Simulation summary

Formula & Space group & Case & Functional & Calculated band gap [eV] & experiment \\
\hline
NbMo$_2$ & Cmcm, No. 63 & - & DFT-LDA & 0.0 & - \\
In$_5$P$_2$As$_3$ & I-4m2, No. 119 & - & HSE06 hybrid DFT & 0.7 & In5P2As3 (alloy, F-43m): band gap 0.79 eV (film, 77 K, photoluminescence) \\
Mg$_3$VO$_4$ & P2/c, No. 13 & -3.6% biaxial strain in the (100) plane, other dimensions held & GW (G0W0@r²SCAN) & 3.8 & - \\
K$_3$In$_2$Br$_5$ & I4/mmm, No. 139 & +3.38% shear strain between [110] and [001] & HSE06 hybrid DFT & 2.5 & - \\
Ga$_3$BN$_2$P$_2$ & P-4m2, No. 115 & - & r2SCAN meta-GGA & 0.5 & - \\
Ti$_3$TaAl$_4$ & C2/m, No. 12 & - & HSE06 hybrid DFT & 0.0 & - \\
Ti3TaNb2Mn3Ru3 & Cmm2 & - & SOGGA & 0.0 & - \\
Y$_3$Au$_2$Ag & P4/mmm, No. 123 & - & DFT (PBEsol) & 0.0 & - \\
indium tantalate (InTaO$_4$) & Cmmm, No. 65 & +1.5% biaxial strain in the (001) plane & DFT (PBEsol) & 2.4 & - \\
TiAg & P-6m2, No. 187 & 3 + 3 superlattice & r2SCAN meta-GGA & 0.0 & - \\
Ti2Sn3C5 & P3m1 & - & HSE06 hybrid DFT & 1.6 & - \\
AgGaC$_4$N$_4$ & P-43m, No. 215 & - & WC & 4.0 & - \\